Calculated properties

According to DFT-PBEsol, the gold bismuth tungsten oxide AuBiW2O8 (space group #2) has an enthalpy of formation of -1.7 eV per atom.

According to optB86b-vdW, Pb2GeSiSe8 (space group #12) (remark: doubtful: it includes the strain energy of another functional's geometry) has an enthalpy of formation of -0.1 eV per atom.

At the DFT-r2SCAN level, sodium nitrite (space group #44) shows an enthalpy of formation of -1.0 eV per atom. When it is measured, the formation enthalpy is -358.7 kJ/mol (298.15 K, evaluated value quoted from National Bureau of Standards Technical Note 270).

At the BEEF-vdW level, the Pb-Sn compound Pb7Sn3 (space group #12) shows an enthalpy of formation of 0.0 eV per atom.

At the PET-OMat-S (machine-learned potential) level, the Ca-Pt-Ni compound Ca2PtNi3 (space group #166) shows an enthalpy of formation of -0.4 eV per atom.

At the DFT-HSE06 level, the Mo-Sn-Pt compound Mo6SnPt (space group #200) (remark: doubtful: it includes the strain energy of another functional's geometry) shows an enthalpy of formation of 0.0 eV per atom.

At the DFT-PBEsol level, V4As2CN (space group #164) shows an enthalpy of formation of -0.8 eV per atom.

According to DFT-HSE06, the beryllium cadmium mercury telluride Be2CdHgTe4 (space group #82) has an enthalpy of formation of -0.4 eV per atom.

At the DFT-r2SCAN level, In4NAs2P (space group #160) shows an enthalpy of formation of -0.1 eV per atom.

At the DFT-PBEsol level, Na6S2Se (space group #139) shows an enthalpy of formation of -1.1 eV per atom.

According to DFT-PBEsol, Li4AgNI2 (space group #71) has an enthalpy of formation of -0.8 eV per atom.

According to r2SCAN+rVV10, Zr3RhNi2 (space group P4/mmm) has an enthalpy of formation of -0.5 eV per atom.